Task: estimate the optB88-vdW result for Ge3Si3N8 (P3) (remark: doubtful: it includes the strain energy of another functional's geometry).
Answer: formation energy -0.69 eV per atom

Task: estimate the DFT-PBEsol result for BiVO4 (P4/nbm).
Answer: lattice constant a 5.586 Å, lattice constant c 4.796 Å, density 7.189 g/cm³, mean distance to the nearest neighbour 1.851 Å, shortest distance from O to its first shell of neighbours 1.732 Å and longest distance from O to its first shell of neighbours 1.732 Å
As measured, BiVO4 (pucherite, Pbcn) has a density of 6.69 g/cm³.

Q: What does DFT-PBE give for trigonal Lu<sub>2</sub>Ge<sub>2</sub>O<sub>5</sub> (P-3m1) (4.5 GPa) (remark: doubtful)?
A: The theoretical band gap is 0.65 eV.

Task: estimate the MACE-MPA-0 (machine-learned potential) result for orthorhombic BaPbZr<sub>2</sub>O<sub>6</sub> (Pmm2) ((100) biaxial strain, ε = -1.5%).
Answer: volume 15.0 Å³ per atom

Task: estimate the rigid-ion Morse (force field) result for monoclinic Zn<sub>2</sub>SnGeO<sub>6</sub> (C2/m) (uniaxially strained by -2% along [001]).
Answer: volume 11.3 Å³ per atom

Task: estimate the GFN1-xTB (tight binding) result for cubic tin (Fm-3m).
Answer: volume 20.1 Å³ per atom
Experiment gives Sn (I41/amd) a volume of 27.06 Å³/atom (298 K, diffraction).

Q: What does DFT-PBEsol give for CoPt3Al6 (P3m1)?
A: The formation energy is -0.86 eV per atom.

Task: estimate the DFT-PBEsol result for orthorhombic Pb<sub>3</sub>ZrTi<sub>2</sub>O<sub>9</sub> (Pmm2) ((001) biaxial strain, ε = -1%).
Answer: volume 13.3 Å³ per atom

Task: estimate the DFT-PBE result for orthorhombic PtSi (Pnma) (+1.2% biaxial strain in the (001) plane).
Answer: lattice constant a 5.731 Å, lattice constant b 3.678 Å, lattice constant c 5.930 Å, density 11.86 g/cm³, mean distance to the nearest neighbour 2.446 Å and shortest distance from Si to its first shell of neighbours 2.446 Å
In experiments on PtSi (Pnma), a = 5.577, b = 3.587, c = 5.916 Å (diffraction, on the paper's own axes). In experiments on unstrained PtSi (MnP type, Pnma), the density is 12.4 g/cm³.

Q: What does MACE-MPA-0 (machine-learned potential) give for CoPdNi2 (R3m)?
A: The shear modulus (Hill average) is 91.45 GPa, the Young's modulus (Hill average) is 237.9 GPa, the elastic constant C11 is 340.9 GPa, the elastic constant C12 is 147.9 GPa, the elastic constant C13 is 114.2 GPa and the elastic constant C33 is 356.0 GPa.

Task: estimate the DFT-PBEsol result for Pb3Ti2SnO9 (P4mm).
Answer: theoretical smallest direct gap 2.081 eV

Q: What does DFT-PBE give for cubic ZrRu<sub>3</sub>C (Pm-3m) (4 GPa) (remark: without LO-TO splitting)?
A: The highest zone-center phonon frequency is 549 cm⁻¹.

Task: estimate the SCAN result for tetragonal FeCo<sub>6</sub>Pt (P4/mmm) ((110) biaxial strain, ε = +1.5%).
Answer: net magnetic moment 1.78 μB per atom

Task: estimate the DFT-PBEsol result for hexagonal CuWN<sub>2</sub> (P6<sub>3</sub>/mmc).
Answer: theoretical band gap 0.00 eV

Task: estimate the DFT-r2SCAN result for VNbCN (P3m1).
Answer: density of states within about 0.2 eV of the Fermi level 0.506 states/eV per atom and mean Fermi velocity 3.544 10⁵ m/s

Q: What does DFT (LDA) give for monoclinic indium monoselenide?
A: The lowest optical phonon at the zone centre (negative if imaginary) is 48.59 cm⁻¹.

Task: estimate the DFT-r2SCAN result for monoclinic LiFe<sub>2</sub>OF<sub>5</sub> (Pc).
Answer: net magnetic moment 0.00 μB per atom

Q: What does MACE-MPA-0 (machine-learned potential) give for PtNi3GeSi3 (Pm) (+2% biaxial strain in the (001) plane)?
A: The energy relative to the unstrained cell is 6.930 meV/atom and the mean in-plane stress, positive in tension is 4.038 GPa.

Q: What does MACE-MPA-0 (machine-learned potential) give for cubic Nb<sub>6</sub>InSn (Pm-3)?
A: The bulk modulus is 122 GPa.

Task: estimate the MACE-MPA-0 (machine-learned potential) result for Ti4Al3C6 (P63/mmc) (remark: without LO-TO splitting).
Answer: highest zone-center phonon frequency 900 cm⁻¹

Q: What does DFT-PBE give for Ba2Mn3As2O2 (I-4m2) (-3% uniaxial strain along [110])?
A: The theoretical band gap is 0.00 eV.

Q: What does DFT-r2SCAN give for NiAs-type PtSb?
A: The density of states within about 0.2 eV of the Fermi level is 0.444 states/eV per atom and the mean Fermi velocity is 7.603 10⁵ m/s.

Q: What does PBE+U give for trigonal Ca<sub>2</sub>V<sub>2</sub>Ta<sub>2</sub>O<sub>9</sub> (P-3c1)?
A: The formation energy is -3.07 eV per atom.

Task: estimate the DFT-PBE result for rhombohedral MgZnO<sub>2</sub> (R-3m).
Answer: energy relative to the Cm structure 41.14 meV/atom